We ran CHGNet 0.3.0 (machine-learned potential) on U3O8 (Cmmm) (+1.5% biaxial strain in the (010) plane) and found that its atomic volume is 15.7 Å^3/atom. As measured, unstrained U3O8 (C222) has a volume of 15.08 Å³/atom (diffraction).
We ran PBEsol on V2CoNiSi2 (P-4m2) (-1% isotropic strain within the (001) plane) and found that its a-axis length is 3.779 Å, its lattice parameter c is 5.450 Å, its theoretical density is 5.882 g/cc, its mean NN distance is 2.312 Å, its shortest Co–neighbor distance in the first coordination shell is 2.302 Å and its maximum distance from Co to its first-shell neighbors is 2.337 Å.
When Sb3TeS2 (P-3m1) is calculated with M11, the theoretical lowest direct band-gap energy E_dir is 3.252 eV.
When Mo4SeTe7 (P3m1) is calculated with vdW-DF2, the theoretical band gap is 0.18 eV.
When WTeO6 (P6/mmm) (+2.4% isotropic strain within the (11-20) plane) is calculated with PBEsol, the atomic volume is 15.4 Å^3/atom.
We ran CHGNet 0.3.0 (machine-learned potential) on Ir3Cd7 (Im-3m) ((111)-plane biaxial strain: -1.5%, cell clamped out of plane) and found that its elastic strain energy is 4.886 meV atom⁻¹ and its average in-plane stress (tensile positive) is -2.759 GPa.
We ran optB88-vdW on Pd2Al3 (P63/mmc) and found that its theoretical band gap is 0.00 eV.
We ran PBEsol on GdAgOTe (P4/nmm) and found that its theoretical density is 8.503 g/cc, its mean NN distance is 2.576 Å, its a-axis length is 4.037 Å, its lattice parameter c is 9.793 Å and its avg. NN distance at the Te site (4 neighbors) is 2.866 Å.
We ran HSE06 on CoWAs2 (P6_3/mmc) (using the CoWP2 cell parameters) and found that its theoretical band gap is 0.00 eV.
We ran r2SCAN on ScNiO3 (Pnma) (spins alternating (001) planes) and found that its atomic volume is 9.6 Å^3/atom.
We ran r2SCAN on VMo5ZrN7 (R3m) (remark: doubtful) and found that its formation energy is -0.54 eV/atom.
We ran HSE06+D3 on C2H4N2O2 (P2_1/c) and found that its atomic volume is 8.8 Å^3/atom. As measured, C2H4N2O2 (P21/c) has a volume of 8.97 Å³/atom (100 K, diffraction).